r2SCANh gives 1T-zirconium(IV) selenide (space group P-3m1) a volume of 26.9 Å³/atom.
PBEsol gives CuInTe2 (space group I-42d) a volume of 29.6 Å³/atom. Measurements on it find a volume of 29.33 Å³/atom (diffraction).
SCAN gives B2 ScAl a volume of 19.0 Å³/atom.
HSE06+D3 predicts that diplatinum silicide (Pt2Si) (space group I4/mmm) has a volume of 14.8 Å³/atom. Experimentally, it has a volume of 15.49 Å³/atom (diffraction).
r2SCAN+rVV10 gives cubic thorium(IV) oxide a volume of 14.5 Å³/atom. Measurements on it find a volume of 14.63 Å³/atom (diffraction).
MS2 predicts that CoPt3 (space group Pm-3m) has a volume of 14.2 Å³/atom. When it is measured, the volume is 14.06 Å³/atom (diffraction).
HSE06 gives α-yttrium trialuminide a volume of 19.7 Å³/atom.
r2SCANh gives orthorhombic iridium monosilicide a volume of 14.0 Å³/atom. In the lab, it shows a volume of 13.99 Å³/atom (diffraction).
r2SCAN gives 2H-MoSe2 (space group P63/mmc) a volume of 21.7 Å³/atom.
r2SCAN+D3 gives potassium triniobate (KNb3O8) (space group Cmcm) a volume of 14.9 Å³/atom. When KNb3O8 (Cmcm) is measured, the volume is 14.91 Å³/atom (diffraction).
r2SCANh predicts that Bi3(TeO6)(BO3) (space group P63) has a volume of 14.0 Å³/atom. Experimentally, Bi3(TeO6)(BO3) (P63) has a volume of 13.97 Å³/atom (293 K, diffraction).